TaCu3 (P63/mmc) / DFT-HSE06 (remark: doubtful: it includes the strain energy of another functional's geometry) / E_form: 0.3 eV/atom
AlInGa2S4Se2 (P1), +2.4% uniaxial strain along [010] / MACE-MPA-0 (machine-learned potential) / V/N: 25 A^3/atom
Na2LiRhCl6 (R3), +0.8% uniaxial strain along [0001] / DD-r2SCANH / theoretical lowest direct bandgap: 5.669 eV
orthorhombic ordered PbSe₀.₅Te₀.₅ (No. 25), +2.4% uniaxial strain parallel to [010] / DFT-HSE06 / theoretical lowest direct bandgap: 0.826 eV / E_strain: 5.728 meV/atom / uniaxial stress (tension positive): 2.240 GPa [measured: unstrained PbSe0.5Te0.5 (alloy, Fm-3m): band gap = 0.3 eV (300 K, optical gap)]
cubic WV₄Ti (No. 216), (001) in-plane biaxial strain of +2% / DFT-HSE06 (remark: doubtful: the cells may differ in a second way, such as a distortion that only some of them made, so their differences needn't come from the stated change) / density of states N(E) averaged over approximately EF ± 0.2 eV: 0.591 states/eV per atom / E_strain: -3.922 meV/atom / avg. in-plane stress (+ = tension): 2.343 GPa
orthorhombic WTi₂HfN₄ (No. 25) / DFT-HSE06 / density of states N(E) averaged over approximately EF ± 0.2 eV: 0.279 states/eV per atom
hexagonal AlCuZr (No. 194) / DFT-PBEsol (remark: without LO-TO splitting) / highest optical phonon frequency at Γ: 350 1/cm
trigonal ordered Ba₀.₅Sr₀.₅AgP (No. 164), (0001) in-plane biaxial strain of -1.2% / DFT-PBEsol / E_strain: 3.149 meV/atom / avg. in-plane stress (+ = tension): -1.794 GPa
tetragonal BSi₂Bi (No. 122) / PET-OMAD-S (machine-learned potential) / E_form: 0.3 eV/atom
TaV2Ru (F-43m) / rMS-RPBEl / V/N: 14 A^3/atom
orthorhombic ordered Ba₀.₅Sr₁.₅CoPdN (No. 69), (010) in-plane biaxial strain of +1% / DFT-HSE06 / theoretical bandgap: 0.0 eV
trigonal In₄NAs₃ (No. 156), at 1.5 GPa / DFT (LDA) / V/N: 24 A^3/atom
cubic ZnHgYLa (No. 216) / DFT-HSE06 / theoretical bandgap: 0.0 eV
rhombohedral ordered Rb₂S₀.₅Se₀.₅ (No. 166) / r2SCAN+rVV10 / compression modulus: 18 GPa
rhombohedral Li₂KAs (No. 160), in the KLi₂P lattice / DFT-r2SCAN / mean NN distance: 2.638 Å / avg. NN distance at the As site (6 neighbors): 2.528 Å
rhombohedral AlLuB₂O₆ (No. 148) / DFT-r2SCAN / V/N: 9 A^3/atom